First-principles data

crystal; symmetry; system; method; cell volume per atom [Å³/atom]; measured
SrCaO2; P4/mmm; 3 + 3 superlattice; revTPSS; 15.8; -
Ge4PbC3; P3m1; -; MACE-MPA-0 (machine-learned potential); 16.7; -
calcium stannate (CaSnO3); Cmcm; -; hybrid DFT (HSE06); 12.2; CaSnO3 (Pm-3m): volume = 10.97 Å³/atom (diffraction)
CuCaSb; P4/nmm; -; r2SCAN+SOC; 22.9; CuCaSb (P63/mmc): volume = 23.29 Å³/atom (diffraction)
Ir3Mn; Pm-3m; -; rMS-RPBEl; 13.5; -
AgLiAu6; Cmmm; ε_[010] = -0.75%, uniaxial; DFT (r2SCAN); 17.0; -
W2MoSiC4; P3m1; -; hybrid DFT (HSE06); 12.0; -
CaMg2I6; C2/m; -; DFT (LDA); 34.1; -
Cu2CoPt6W3; Cmmm; -; hybrid DFT (HSE06); 14.4; -
ordered Hf0.25Zr0.75H2; I4/mmm; -; DFT (PBEsol); 8.8; -
Hf2CN4; P-3m1; -; DFT (r2SCAN); 12.3; -
Zn4HgS3Se2; R3m; -; DFT (r2SCAN); 22.0; -
Pt4ZrMg3; Im-3m; -; DFT (r2SCAN); 16.5; -
Cu2AuAgCa2Si4; C222; -; DFT (r2SCAN); 17.5; -
Zn2Cu4Y; I4/mmm; -; hybrid DFT (HSE06); 15.0; -
Cd2Mg2SSe3; P3m1; -; DFT (LDA); 25.9; -
MoP; Pnma; -; DFT (LDA); 14.0; MoP (P-6m2): volume = 14.35 Å³/atom (diffraction)
PtTi4; R-3m; -; DFT (r2SCAN); 16.1; -
Pb5SnSiO8; Imm2; -; DFT (r2SCAN); 19.8; -
2H-AuAlO2; P63/mmc; -; MACE-MPA-0 (machine-learned potential); 11.5; -
In7PAs6; R3m; -; PET-OMat-S (machine-learned potential); 29.2; -
PdAl; P213; +2% biaxial strain in the (001) plane; HSEsol; 14.4; -
IrLa2Ca2; P4/mmm; -; vdW-DF-C09; 35.2; -
PdKCsI3Cl; Pm; -; hybrid DFT (HSE06); 44.1; -